Calculated properties

Q: What does optB86b-vdW give for ZrHfO4 in R-3m?
A: The volume is 10.9 Å³ per atom.

Q: What does r²SCAN give for orthorhombic InB$_{2}$Al$_{2}$P$_{5}$ in C222$_{1}$, no. 20?
A: The volume is 17.6 Å³ per atom.

Task: estimate the r²SCAN+rVV10 result for Ag2CuSn in Fm-3m.
Answer: density of states within about 0.2 eV of the Fermi level 0.219 states/eV per atom and mean Fermi velocity 12.18 10⁵ m/s

Q: What does HSE06 give for cubic carbon monoxide in Fm-3m, no. 225 (remark: doubtful: it includes the strain energy of another functional's geometry)?
A: The energy relative to the P213 structure is 3125 meV/atom.

Q: What does r²SCAN+D3(BJ) give for α-perfluoromethane in C2/c, no. 15 (at 2 GPa)?
A: The mean electron effective mass is 0.65 electron masses.

Task: estimate the SevenNet-0 (machine-learned potential) result for orthorhombic Rh$_{3}$Co$_{4}$Ni in Pmm2, no. 25.
Answer: volume 12.2 Å³ per atom

Q: What does rev-vdW-DF2 give for TaPtS2Se2 in Pm?
A: The density of states within about 0.2 eV of the Fermi level is 0.524 states/eV per atom.

Task: estimate the HSE06+D3(BJ) result for rhombohedral Pd$_{3}$TeSe$_{5}$ in R3, no. 146 (lattice parameters set to Pt$_{3}$TeSe$_{5}$ values).
Answer: density of states within about 0.2 eV of the Fermi level 0.281 states/eV per atom

Task: estimate the r²SCAN result for trigonal Ba$_{3}$SrNb$_{2}$O$_{9}$ in P-3m1, no. 164 (-1.2% uniaxial deformation along [11-20]).
Answer: energy relative to the unstrained cell 1.252 meV/atom and uniaxial stress, positive in tension -1.953 GPa

Task: estimate the r²SCAN result for hexagonal AuNiSn in P-62m, no. 189.
Answer: density 12.29 g/cm³, mean distance to the nearest neighbour 2.660 Å, lattice constant a 7.395 Å, lattice constant c 3.203 Å and mean distance from the Au site to its 13 nearest neighbours 2.943 Å

Q: What does r²SCAN give for cubic NbCr$_{3}$C$_{4}$ in Pm-3m, no. 221?
A: The density of states within about 0.2 eV of the Fermi level is 0.536 states/eV per atom, the spin polarisation near the Fermi level is 80.35 % and the largest spin moment on one atom is 2.174 μB.

Task: estimate the PBEsol result for tetragonal Lu$_{3}$O$_{4}$I in P4/mmm, no. 123 (lattice parameters set to Lu$_{3}$O$_{4}$At values).
Answer: bulk modulus 67 GPa

Task: estimate the HSEsol result for tetragonal carbon diselenide in P4$_{2}$/mnm, no. 136 (at 3 GPa).
Answer: computed band gap 1.93 eV

Task: estimate the PBEsol result for rhombohedral V$_{5}$W$_{2}$ in R-3m, no. 166.
Answer: volume 13.7 Å³ per atom

Task: estimate the EAM (force field) result for trigonal CoPt$_{2}$Cu$_{2}$ in P-3m1, no. 164 (-2.4% uniaxial deformation along [0001]).
Answer: energy relative to the unstrained cell 4.410 meV/atom and uniaxial stress, positive in tension -4.749 GPa

Task: estimate the r²SCAN50 result for tetragonal tungstia in P4/nmm, no. 129 (sheared by +6.75% between the [100] and [001] axes).
Answer: computed band gap 4.72 eV
In the lab, unstrained WO3 (monoclinic, P21/c) shows a band gap of 2.8 eV.

Task: estimate the vdW-DF2 result for tetragonal Ag$_{4}$InSn$_{2}$Sb in I4/mmm, no. 139.
Answer: formation energy 0.11 eV per atom

Q: What does M06-SX give for monoclinic AlInB$_{8}$P$_{6}$Sb$_{4}$ in Pm, no. 6 (-1% uniaxial deformation along [010])?
A: The computed band gap is 0.67 eV.

Q: What does SevenNet-l3i5 (machine-learned potential) give for tetragonal CsBH$_{2}$F$_{2}$ in P-4m2, no. 115 (Pmm2-type order, 67% pairs of dissimilar atoms)?
A: The formation energy is -1.72 eV per atom.

Q: What does WC give for B4 magnesium selenide?
A: The volume is 26.7 Å³ per atom.

Task: estimate the PBEsol+D3(BJ) result for orthorhombic CBrN in Pmmn, no. 59.
Answer: computed smallest direct gap 5.535 eV

Q: What does LDA give for monoclinic C$_{6}$H$_{7}$NO$_{3}$ in P2$_{1}$/m, no. 11 (at 1.5 GPa) (remark: doubtful)?
A: The hole mass (harmonic mean over directions) is 2.229 m_e.

Task: estimate the PBEsol result for monoclinic BaVAs$_{2}$O$_{8}$ in C2/m, no. 12.
Answer: density of states within about 0.4 eV of the Fermi level 0.224 states/eV per atom, spin polarisation near the Fermi level 95.91 % and largest spin moment on one atom 0.745 μB

Q: What does r²SCAN give for orthorhombic ZrTi$_{2}$C in Cmmm, no. 65?
A: The density is 5.174 g/cm³, the mean distance to the nearest neighbour is 2.160 Å, the lattice constant a is 4.707 Å, the lattice constant b is 8.765 Å, the lattice constant c is 3.095 Å and the mean distance from the Zr site to its 2 nearest neighbours is 2.354 Å.

Q: What does HSE06 give for monoclinic Pt$_{2}$NiAgGa$_{4}$ in Pm, no. 6?
A: The density of states within about 0.2 eV of the Fermi level is 0.226 states/eV per atom.

Task: estimate the HSE06 result for orthorhombic NiPd$_{3}$ in Cmmm, no. 65 (lattice parameters set to PtPd$_{3}$ values).
Answer: bulk modulus 135 GPa

Q: What does MACE-MPA-0 (machine-learned potential) give for tetragonal Ba$_{5}$Hf$_{4}$O$_{13}$ in I4/mmm, no. 139?
A: The formation energy is -3.46 eV per atom.

Q: What does AM05 give for orthorhombic NbCo$_{5}$ in Cmmm, no. 65 (non-spin-polarized)?
A: The density of states within about 0.4 eV of the Fermi level is 1.616 states/eV per atom.

Task: estimate the PBEsol result for monoclinic Ca$_{4}$HfPtO$_{8}$ in P2/m, no. 10.
Answer: volume 12.7 Å³ per atom

Q: What does HSE06 give for Cu5SnSi in P4/mmm (-3% uniaxial strain along [110])?
A: The density of states within about 0.2 eV of the Fermi level is 0.217 states/eV per atom.

Q: What does PBEsol give for rhombohedral Fe$_{5}$Co$_{2}$Ni in R3m, no. 160?
A: The transverse speed of sound in a polycrystal is 3.267 km/s and the elastic Debye temperature is 489.3 K.

Q: What does HSE06 give for B3 magnesium telluride (at 3 GPa)?
A: The computed smallest direct gap is 3.600 eV and the hole mass (harmonic mean over directions) is 0.422 m_e.
Experimentally, MgTe (F-43m) at ambient pressure has a band gap of 3.67 eV (2 K).